Simulation summary

r2SCAN+rVV10 predicts that Fe substituting for Mo (site 1 of 2) in WMo3S8 in Imm2 (1 in 6) (remark: doubtful: it includes the strain energy of another functional's geometry) has a substitution energy E_sub of 3.3 eV.
PBEsol gives Ga substituting for Si (Ga_Si) (site 1 of 2) in SnGe3Si2N8 in Pm, no. 6 (on 1 of 4 sublattice sites) (remark: doubtful: the moment doesn't fit the electron count, so bands are partly filled on this k-mesh) a net spin magnetisation per cell of 0.632 μB and a largest atomic spin magnetic moment of 0.164 μB.
PET-OMat-S (machine-learned potential) predicts that PtPdGeSi in P21/m (remark: without LO-TO splitting) has a highest-frequency Γ mode without LO–TO splitting of 352 cm^-1.
PBE predicts that a neutral Zn vacancy in Zn4S3O in P-43m (32-atom cell) has an average nearest-neighbor outward relaxation at the defect site of 0.036 Å and a maximum host-atom displacement of 0.352 Å.
PBE predicts that Sc3In2GaN6 in C2/m, no. 12 has a volume of 12 Å³ per atom.
Experimentally, InSe (layered, R3m) has an electron affinity of 4.45 eV (few layers). rSCAN gives a sheet of ε-InSe in P-6m2 (2 layers) a conduction band minimum below the vacuum level of 4.5 eV.
As measured, MoO3 (orthorhombic alpha-MoO3, Pnma) has a smallest direct gap of 3.2 eV (nanostructure, diffuse reflectance spectroscopy). HSE06@PBE predicts that a sheet of MoO3-II in P21/m (1 layer) has a calculated smallest valence-to-conduction band gap at the same k-point of 4.148 eV.
PW91 gives a neutral missing O atom (V_O) (site 2 of 4) in MgHfTa2O8 in C2, no. 5 (24 atoms per supercell, pure elements as reference) (remark: doubtful: it includes the strain energy of another functional's geometry) a formation energy of 6.1 eV.
Experiment gives Co (phase not stated) a mean surface energy of 2.282 J/m² (high temperature, printed temperature unit doubtful). PBEsol predicts that dhcp cobalt metal(0001) surface (6.0-Å-thick slab) has a specific surface energy of 2.6 J m⁻².
vdW-DF-cx predicts that RuPt in R-3m, no. 166 ((0001) biaxial strain ε = +1% (a {111} plane of the underlying cubic structure)) has a density of states within about 0.4 eV of the Fermi energy of 1.303 states/eV per atom.
r2SCAN gives neutral interstitial H (H_i) in tetragonal barium titanium oxide (40 atoms per supercell, pure elements as reference) (remark: doubtful: it includes the strain energy of another functional's geometry) a formation energy of 3.6 eV.
r2SCAN gives a 2D slab of HfZrS4 a conduction band minimum below the vacuum level of 5.2 eV.
PBE gives β-copper monochloride(10-10) surface (6.6-Å-thick slab) an IP of 5.2 eV.
PET-MAD-S 1.6+D3(BJ) (machine-learned potential) predicts that Sc2CSe(11-20) surface in P3m1, no. 156 (5.7-Å-thick slab) has a specific surface energy of 1.0 J m⁻².
r2SCAN predicts that CoCuSn2 in P-3m1, no. 164 has a density of states within about 0.4 eV of the Fermi energy of 0.608 states/eV per atom.
PBE predicts that a neutral missing P atom (V_P) (site 4 of 4) in InAl2P3 in Pmm2, no. 25 (24-atom simulation cell) (remark: doubtful) has a net spin magnetisation per cell of 0.164 μB and a largest atomic spin magnetic moment of 0.009 μB.